- Ba$_3$BiNa$_3$Sb$_2$ (P$\bar{6}$2m): GGA-PBEsol electron band mass 0.18 m₀
- Ag$_4$Pt$_5$Rh (P4/mmm): MACE-MPA-0 (machine-learned potential) cell volume per atom 16 A^3/atom
- CoNb$_4$NiW$_2$ (R$\bar{3}$m), +1% (0001) biaxial strain: GGA-PBEsol magnetic moment 0.1 Bohr magnetons per atom
- Pb2CdZnSe4 (Pm): DSH calculated lowest direct band-gap energy E$_{dir}$ 2.711 eV
- S$_5$Se$_3$TaW$_3$ (Cm): vdW-DF-cx calculated band-gap energy 0.0 eV
- HoFe3Zn2 (P6/mmm): HSE mean density of states in a window of roughly ±0.2 eV centred on E$_F$ 0.437 states/eV per atom, spin polarization near E$_F$ -32.08 %, largest single-site spin moment (m$_{max}$) 3.722 μ_B
- La2CoGa8 (P4/mmm), -2% uniaxial strain along [100]: r²SCAN cell volume per atom 19 A^3/atom
- CoY (Cmcm): WC mean density of states in a window of roughly ±0.2 eV centred on E$_F$ 0.954 states/eV per atom, ⟨v$_F$⟩ 1.738 10⁵ m/s
- Ag$_3$AlCo$_4$ (Cm), ferromagnetic: r²SCAN-L (remark: doubtful: it includes the strain energy of another functional's geometry) E$_{form}$ 0.1 eV/atom
- Sc6In2CN (P4/mmm): BLYP mean density of states in a window of roughly ±0.2 eV centred on E$_F$ 0.412 states/eV per atom
- Ir$_3$Sn$_7$ (Im$\bar{3}$m): GGA-PBEsol cell volume per atom 21 A^3/atom [lab value: volume 20.45 Å³/atom (diffraction)]
- CaY3Al8 (R3m): OFR2 (remark: doubtful: it includes the strain energy of another functional's geometry) E$_{form}$ -0.5 eV/atom
- HfSe$_2$Te$_2$Zr (C2/m): OFR2 calculated band-gap energy 0.0 eV
- Hg$_2$Mg$_2$S$_3$Se (R3m): SCAN+rVV10 electron band mass 0.10 m₀
- Sr6TeS4Se (C2/m), at 1.5 GPa: GGA-PBEsol calculated lowest direct band-gap energy E$_{dir}$ 2.273 eV
- Nb$_2$PtTe$_6$ (C2/m): r²SCAN+D3(BJ) cell volume per atom 26 A^3/atom
- S$_5$Sn$_4$Te$_3$ (P3m1): SevenNet-0 (machine-learned potential) (remark: doubtful: it includes the strain energy of another functional's geometry) E$_{form}$ -0.3 eV/atom
- AlAs$_4$In$_5$Sb$_2$ (P3m1): GGA-PBEsol E$_{form}$ -0.2 eV/atom
- FeIr$_2$Mo (P4/mmm), -2.4% uniaxial strain parallel to [001]: optB86b-vdW cell volume per atom 13 A^3/atom
- hexagonal C40 titanium disilicide: HSE12s mean density of states in a window of roughly ±0.2 eV centred on E$_F$ 0.307 states/eV per atom
- As$_2$In$_3$P (Pm), ordered, space group Pm, 44% unlike pairs: GW (G0W0@r²SCAN) (remark: doubtful: the k-mesh, or the interpolation on it, may be too coarse) calculated band-gap energy 0.6 eV [lab value: As2In3P (alloy, F-43m): band gap 0.7 eV (0 K, transmission edge and photoluminescence)]
- Bi$_4$Se$_3$Te$_3$ (R3m): GFN1-xTB (tight binding) cell volume per atom 28 A^3/atom
- Ir$_3$La$_4$Zn (Pmm2), +3% uniaxial strain parallel to [100]: GGA-PBEsol cell volume per atom 24 A^3/atom
- AsCCl (I4mm), at p = 1.5 GPa: HSE06+D3 calculated band-gap energy 3.4 eV